compound & space group & measured & functional & calculated band gap [eV] \\
\hline
SnGeO$_{3}$ & R$\bar{3}$, no. 148 & - & an optimally tuned hybrid with spin-orbit coupling & 3.35 \\
HfBrCl & R$\bar{3}$m, no. 166 & - & HSE06+D3 & 1.25 \\
Na2HfBr6 & R-3 & - & DD-RSH-CAM with spin-orbit coupling & 5.87 \\
PtIn$_{3}$ & Cmce, no. 64 & - & PBE & 0.00 \\
dolomite-type BaSn(BO$_{3}$)$_{2}$ & - & - & HSE06 & 5.72 \\
scheelite-type AgTcO4 & I41/a & - & HSE06 & 2.75 \\
Rb$_{3}$WO$_{4}$F & Imma, no. 74 & - & r²SCAN & 5.06 \\
Sr$_{2}$ZnN$_{2}$ & I4/mmm, no. 139 & - & HSE06 & 1.69 \\
BaPuN$_{2}$ & R$\bar{3}$m, no. 166 & - & r²SCAN & 0.00 \\
TaO(PO$_{4}$) & C2/c, no. 15 & - & HSE06 & 5.26 \\
Li$_{3}$OCl & P4/nmm, no. 129 & - & HSE06 & 6.20 \\
Ti$_{3}$B$_{6}$H & P31m, no. 157 & - & r²SCAN & 0.00 \\
UO2F2 & R-3m & - & HSE06+D3 & 5.11 \\
SrO & P6$_{3}$/mmc, no. 194 & SrO (Fm-3m): band gap 5.7 eV & r²SCAN & 3.03 \\
Y$_{3}$O$_{4}$I & Cmcm, no. 63 & - & DD-r2SCANH with spin-orbit coupling & 6.26 \\
monoclinic LaNbO$_{4}$ & - & band gap 4.35 eV (monoclinic fergusonite, powder, UV-vis diffuse reflectance) & DD-r2SCANH with spin-orbit coupling & 6.26 \\
TlHfSeS & P3m1, no. 156 & - & r2SCAN+rVV10 & 0.00 \\
wurtzite-stannite Ag$_{2}$HgSnS$_{4}$ & - & band gap 1.32 eV (wurtzite-stannite) & r2SCAN+rVV10 & 0.35 \\
half-Heusler TiNiSn & F-43m & - & r²SCAN & 0.54 \\
HP3-SiS$_{2}$ & - & - & r²SCAN & 3.53 \\
BaAuP & Cmcm & - & HSE06 & 0.22 \\
V$_{3}$CrB$_{4}$ & Amm2, no. 38 & - & r²SCAN & 0.00 \\
TlPb2BrCl6 & P21/c & - & HSE06 & 2.85 \\
Cs$_{3}$Bi$_{2}$Cl$_{9}$ & R3m, no. 160 & Cs3Bi2Cl9 (Pnma): optical gap 3.28 eV (the energy of the exciton peak, at room temperature, by spectroscopic ellipsometry, on a single crystal) & HSE06 & 4.06 \\